At the r2SCAN level, Al<sub>2</sub>InN<sub>4</sub>Y in P4/mmm shows a computed VBM–CBM gap of 1.48 eV.

According to HSE06@PBE, Ba<sub>2</sub>BiO<sub>6</sub>Ta in Pmm2 has a computed VBM–CBM gap of 3.03 eV. As measured, Ba2BiO6Ta (R-3) has a band gap of 3.2 eV (film, 40 nm, optical absorption).

According to HSE06@PBE, Ge<sub>2</sub>O<sub>8</sub>SiSn in Cmmm has a computed VBM–CBM gap of 3.66 eV.

At the LAK level, Ge<sub>4</sub>Pb<sub>2</sub>SiSn in Amm2 (biaxial ε<sub>∥</sub> = +1.5%, (010) plane) shows a computed VBM–CBM gap of 0.00 eV.

At the GW (G0W0@PBE) level, Ga<sub>3</sub>InN<sub>4</sub> in P3m1 shows a computed VBM–CBM gap of 1.51 eV. Measurements on Ga3InN4 (alloy, P63mc) find a band gap of 2.55 eV (film, 105 nm, 295 K, optical transmission).

According to PBE, AlGa<sub>3</sub>In<sub>4</sub>N<sub>8</sub> in Pm (biaxial ε<sub>∥</sub> = +2%, (001) plane) has a computed VBM–CBM gap of 0.50 eV.

According to TPSS, a free-standing 2D crystal of ZrTe<sub>5</sub> (zirconium pentatelluride) (ε<sub>biax</sub> = +1.6% in plane) has a computed VBM–CBM gap of 0.00 eV.

At the TPSS level, CNb<sub>2</sub>O<sub>2</sub>Ta in Cm shows a computed VBM–CBM gap of 0.00 eV.

According to PBEsol, TaW<sub>3</sub> in Cmmm has a computed VBM–CBM gap of 0.00 eV.

At the HSE06@PBE level, Ge<sub>3</sub>N<sub>8</sub>Si<sub>3</sub> in R-3m ([1-100] axis strained uniaxially by +3.6%) shows a computed VBM–CBM gap of 2.67 eV.

According to LDA, Al<sub>4</sub>C<sub>2</sub>Si in R3m has a computed VBM–CBM gap of 0.00 eV.

According to HSE06@PBE, BaO<sub>6</sub>SrZr<sub>2</sub> in Amm2 (biaxial ε<sub>∥</sub> = +0.8%, (100) plane) has a computed VBM–CBM gap of 5.09 eV.

At the BLYP level, Hf3Si3N8 in R3 (on the lattice of Hf3Ge3N8) shows a computed VBM–CBM gap of 2.14 eV.

According to HSE06, cubic spinel trigermanium tetranitride has a computed VBM–CBM gap of 3.19 eV.

At the PBEsol level, Pb2GaNbO6 in P4/mmm (+0.5% biaxial strain in the (100) plane) shows a computed VBM–CBM gap of 1.17 eV.

According to GFN1-xTB (tight binding), NbO<sub>8</sub>Ti<sub>3</sub> in Immm (biaxial ε<sub>∥</sub> = -0.5%, (001) plane) has a computed VBM–CBM gap of 0.00 eV.

At the PBEsol level, zinc-blende germanium carbide shows a computed VBM–CBM gap of 1.52 eV.

At the PBE+D3(BJ) level, HfSe<sub>8</sub>Sn<sub>3</sub> in P-3m1 (biaxial ε<sub>∥</sub> = -3.6%, (0001) plane) (remark: doubtful: the gap is so narrow that the bands may be crossed or inverted) shows a computed VBM–CBM gap of 0.09 eV.

At the RPBE level, Fe<sub>2</sub>Pd<sub>9</sub>Pt in P4/mmm shows a computed VBM–CBM gap of 0.00 eV.

At the PBEsol level, orthorhombic HfZr2NbO8 in Pmm2 (+1% (001) biaxial strain) shows a computed VBM–CBM gap of 0.00 eV.

According to PBEsol+D3(BJ), CdHgSeTe in R3m (biaxial ε<sub>∥</sub> = +1%, (0001) plane) has a computed VBM–CBM gap of 0.00 eV.

According to HSE06@PBE, Al<sub>2</sub>GaN<sub>3</sub> in P3m1 has a computed VBM–CBM gap of 4.34 eV. In the lab, Al2GaN3 (alloy, P63mc) shows a band gap of 4.87 eV (film, optical transmittance and reflectance).

According to GLLB-SC, magnesium aluminium oxide spinel in Fd-3m has a computed VBM–CBM gap of 8.94 eV.

According to HSE06, ScGaO3 in R3c has a computed VBM–CBM gap of 5.68 eV.

At the PBE+D3 level, As<sub>2</sub>O<sub>7</sub>Si in P6<sub>3</sub>/m shows a computed VBM–CBM gap of 3.00 eV.

At the HSE06@PBE level, AgORb in I4/mmm (I-4m2 starting geometry) shows a computed VBM–CBM gap of 2.98 eV.

At the rSCAN level, LiBiO<sub>3</sub> (lithium bismuthate) in R-3 shows a computed VBM–CBM gap of 1.59 eV. In experiments on LiBiO3 (Pccn), the band gap is 1.63 eV.

At the HSE06 level, Nb<sub>2</sub>O<sub>10</sub>TaV in Pm shows a computed VBM–CBM gap of 2.85 eV.

According to r2SCAN, AlInN<sub>7</sub>Sc<sub>5</sub> in Cm (biaxially strained by -2.4% in the (001) plane, cell otherwise fixed) has a computed VBM–CBM gap of 1.06 eV.

According to PBEsol, a free-standing 2D crystal of HfSe<sub>2</sub>SnTe<sub>2</sub> (ε<sub>biax</sub> = +4.8% in plane) has a computed VBM–CBM gap of 0.00 eV.

At the GW (G0W0@LDA) level, KNbO3 in P4mm (+2.4% uniaxial strain along [100]) shows a computed VBM–CBM gap of 2.76 eV.

According to PBE0@PBE, LiNbO3-type lithium metatantalate (biaxial ε<sub>∥</sub> = -1%, (0001) plane) has a computed VBM–CBM gap of 6.30 eV. As measured, unstrained LiTaO3 (R3c) has a band gap of 4.71 eV (UV absorption edge).